Computed values

rhombohedral Li₂Cu (R3m) | PW91 | volume 14.4 Å³/atom
trigonal ZrWC (P3m1) | PBE | volume 14.4 Å³/atom
trigonal In₂AlSb₂As (P3m1), (0001)-plane biaxial strain: -1.2% | r2SCAN | volume 30.5 Å³/atom
cubic Sr₂GaSbO₆ (Fm3̄m) | PBEsol | volume 12.2 Å³/atom
tetragonal CuGeO₂ (P4/nmm) | rev-vdW-DF2 | volume 13.4 Å³/atom
hexagonal Ni₆Ge₂P (P6̄2m), (0001)-plane biaxial strain: +1% | SevenNet-l3i5 (machine-learned potential) | volume 11.8 Å³/atom
orthorhombic ordered Cd₀.₅Hg₀.₅Se₀.₅Te₀.₅ (Pmm2), (001)-plane biaxial strain: -1% | PET-OMat-S (machine-learned potential) | volume 33.2 Å³/atom
RuPdZnPb (P4mm) | PBE | volume 17.1 Å³/atom
orthorhombic ordered In₀.₂₅Ga₀.₂₅Al₀.₅Sb (Amm2) | PET-MAD-S 1.6 (machine-learned potential) | volume 30.7 Å³/atom
cubic nickel cobalt sulfide (NiCo₂S₄) (Fd3̄m), (001)-plane biaxial strain: +0.75% | CHGNet 0.3.0 (machine-learned potential) | volume 14.5 Å³/atom
trigonal ordered In₀.₅Al₀.₅N (P3m1), (0001)-plane biaxial strain: -1% | PBE+D3(BJ) | volume 12.8 Å³/atom
orthorhombic CuSn₂ZnO₄ (Imm2), at 3 GPa | r2SCAN+rVV10 | volume 15.2 Å³/atom
forsterite (magnesium orthosilicate) (Pnma) | r2SCAN | volume 10.3 Å³/atom [lab value: volume 10.36 Å³/atom (295 K, diffraction)]
3R-silver indium oxide | SevenNet-0 (machine-learned potential) | volume 15.4 Å³/atom [lab value: volume 14.63 Å³/atom (diffraction)]
orthorhombic SnSi₁₁ (Pmm2) | PBE | volume 21.6 Å³/atom
monoclinic ordered NbWAs₁.₅P₂.₅ (Cm), uniaxial strain ∥ [010]: +1% | PET-OMat-S (machine-learned potential) | volume 16.6 Å³/atom
α-cadmium sulphate (Pmn2₁), (001)-plane biaxial strain: +3% | r2SCAN | volume 12.7 Å³/atom [lab value: unstrained CdSO4 (Pmn21): volume 12.12 Å³/atom (diffraction)]
orthorhombic ordered Sn₀.₅Si₀.₅O₂ (Cmmm), (001)-plane biaxial strain: -1.5% | rigid-ion Morse (force field) | volume 9.9 Å³/atom
hexagonal CrNbS₄ (P6̄m2), at 6 GPa | rVV10 (remark: doubtful) | volume 16.8 Å³/atom
WMoO6 (P4/n), -0.75% uniaxial strain along [100] | PBE | volume 14.1 Å³/atom
cubic trichromium silicide (Cr₃Si) (Pm3̄n) | PET-OMAD-S (machine-learned potential) | volume 11.1 Å³/atom [lab value: volume 11.81 Å³/atom (diffraction)]
MgZnO2 (P3m1), +1% biaxial strain in the (11-20) plane | MACE-MPA-0 (machine-learned potential) | volume 12.4 Å³/atom
monoclinic zirconium dioxide (ZrO₂) (C2/m) | LDA | volume 14.4 Å³/atom [lab value: ZrO2 (P21/c): volume 11.72 Å³/atom (diffraction)]
hexagonal Ta₅NbN₆ (P6̄), uniaxial strain ∥ [112̄0]: +1.2% | PBEsol | volume 11.3 Å³/atom